Computed values

At the DFT (r2SCAN) level, Li₂MnCl₄ in #82 shows a net magnetic moment μ of 0.7 Bohr magnetons per atom.
At the PBEsol+SOC level, MnNi3Al2 in P4/mmm shows a net magnetic moment μ of 0.7 Bohr magnetons per atom.
At the DFT-PBEsol level, Mn₃Co₅ in #25 (+1.5% isotropic strain within the (001) plane) shows a net magnetic moment μ of 0.3 Bohr magnetons per atom.
At the hybrid DFT (HSE06) level, Sr2UNiO6 in Fm-3m shows a net magnetic moment μ of 0.2 Bohr magnetons per atom.
According to DFT-PBEsol, Dy3Zn3Si2Ge in P-62m has a net magnetic moment μ of 1.5 Bohr magnetons per atom.
According to AM05+SOC, Pd₂Ni₂Al in #139 has a net magnetic moment μ of 0.2 Bohr magnetons per atom.
According to DFT-PBEsol, VMnFeGa in #131 has a net magnetic moment μ of 0.2 Bohr magnetons per atom. As measured, VMnFeGa (alloy, disordered L2_1-type Heusler, Fe/Mn mixed 50:50, Fm-3m) has a saturation moment per atom of 0.23 μB (5 K, isothermal magnetization).
At the hybrid DFT (HSE06) level, URu2Si2 in I4/mmm (remark: not the ground state) shows a net magnetic moment μ of 0.5 Bohr magnetons per atom.
According to DFT (r2SCAN), γ′-Ni₃Al (ε_[111] = +1.6%, uniaxial) has a net magnetic moment μ of 0.2 Bohr magnetons per atom. Measurements on unstrained Ni3Al (L12, Pm-3m) find a saturation moment per atom of 0.0575 μB.
At the mTASK level, alpha-O in #12 (external pressure of 4.5 GPa) shows a net magnetic moment μ of 1.0 Bohr magnetons per atom.
At the BLYP level, MnTiF₆ in #2 (-1% isotropic strain within the (010) plane) shows a net magnetic moment μ of 0.0 Bohr magnetons per atom.
At the DFT (r2SCAN) level, wolframite-type NiMoO₄ in #13 (-3% isotropic strain within the (001) plane) shows a net magnetic moment μ of 0.3 Bohr magnetons per atom.
According to hybrid DFT (HSE06), FeBi₃O₇ in #20 (remark: not the ground state) has a net magnetic moment μ of 0.3 Bohr magnetons per atom.
According to DFT-PBEsol, NiCo2Ir2ZnGa2 in P4mm has a net magnetic moment μ of 0.3 Bohr magnetons per atom.
At the HISS level, CrAlF₆ in #123 (ordering with P4/mmm symmetry, 33% of pairs unlike) shows a net magnetic moment μ of 0.4 Bohr magnetons per atom.
According to hybrid DFT (HSE06), Co₂Pt₅Ni₅ in #12 has a net magnetic moment μ of 0.9 Bohr magnetons per atom.
According to hybrid DFT (HSE06), Co6PtNi2 in P-3m1 (remark: doubtful: the run may have ended in a false, metastable or unconverged electronic or spin state) has a net magnetic moment μ of 1.5 Bohr magnetons per atom.
At the LDA (VWN) level, B19 TiAu martensite (ε_[010] = +1.5%, uniaxial) shows a net magnetic moment μ of 0.3 Bohr magnetons per atom.
At the DFT (r2SCAN) level, FeNi₉Cu₂ in #123 (under uniaxial strain of +2.4% in the [001] direction, other dimensions fixed) shows a net magnetic moment μ of 0.7 Bohr magnetons per atom.
At the DFT-PBEsol level, Ba₂MnS₃ in #62 (remark: not the ground state) shows a net magnetic moment μ of 0.8 Bohr magnetons per atom.
According to DFT (r2SCAN), V4CrCN4 in I4mm (on the lattice of Ti4CrCN4) (remark: doubtful) has a net magnetic moment μ of 0.3 Bohr magnetons per atom.
At the BLYP level, TiAgCoCu in #47 (keeping the TiRhCoCu lattice) shows a net magnetic moment μ of 0.0 Bohr magnetons per atom.
According to DFT-PBEsol, MgMnCl6 in P312 has a net magnetic moment μ of 0.4 Bohr magnetons per atom.
At the AM05+U level, Eu₂Zn₇Al in #115 shows a net magnetic moment μ of 1.4 Bohr magnetons per atom.